First-principles data

compound; space group; system; functional; remark; result; experiment
SnGe3Si2N8; Pm; neutral Ge vacancy (site 1 of 3), 28-atom cell, from the pure elements; PBE+D3(BJ); doubtful: it includes the strain energy of another functional's geometry; E_f 8.81 eV; -
C14 Laves phase Cu₃Mg₂Si (10-10) surface; -; t_film = 8.6 Å; r²SCAN; -; N(E) within ~0.2 eV of E_F 0.300 states/eV per atom; -
LuN₃Sc₂; C2/m; Sn_Lu center, site fraction 1/5; PBEsol; doubtful: it includes the strain energy of another functional's geometry; substitution energy 4.63 eV; -
Ga₂In₂S₃Se; P3m1; neutral V_In center (next to 1 Ga and 3 S), supercell of 32 atoms; PBE+D3(BJ); doubtful; "total spin moment per cell 0.332 μB; highest spin magnetic moment among all atomic sites 0.065 μB"; -
zinc-blende BP; -; -; r²SCAN; -; "lattice parameter a 4.532 Å; ρ 2.982 g/cc; mean distance to the closest neighbouring atom 1.962 Å; smallest interatomic separation 1.962 Å"; a = 4.538 Å (zincblende, 298 K), density = 2.97 g/cm³ (cubic, theoretical density)
sphalerite-type CdTe; -; -; vdW-DF-cx; -; "isotropic shear modulus μ (Hill approximation) 12.11 GPa; VRH-averaged elastic modulus E 33.07 GPa; C11 50.29 GPa; C12 36.16 GPa; C44 17.38 GPa; Hill-averaged Poisson ratio 0.365"; shear modulus = 14.2 GPa, Young's modulus = 37 GPa (zincblende), C11 = 53.5 GPa (300 K), C12 = 37.4 GPa (single crystal, 300 K), C44 = 20.4 GPa (cubic), Poisson's ratio = 0.4
GeNi₂Si (100) surface; Pmn2₁; t_film = 6.8 Å; PBE; -; E_vac − E_F 4.60 eV; -
CMoNTa; P3m1; O_N center (next to 6 Mo), 25% O-doped; r²SCAN; -; N(E) within ~0.4 eV of E_F 0.367 states/eV per atom; -
C15 Ir₂Sr; -; Ru_Ir center, site fraction 1/16; vdW-DF-cx; doubtful: the average over energy may be far from the value at the Fermi level itself, and can even change the other way; N(E) within ~0.4 eV of E_F 0.946 states/eV per atom; -
Ge₂Li₂O₅; Ccc2; -; AM05; -; calculated E_g 3.61 eV; -
NbTi₅ (010) surface; Cm; t_film = 7.1 Å; PBE; -; "mean distance to the closest neighbouring atom 2.741 Å; film thickness measured between the outermost atomic centers 5.569 Å; smallest interatomic separation 2.522 Å"; -
GaInSe₂; R3m; two-dimensional structure, 3L; HSE06; -; calculated E_g 1.50 eV; -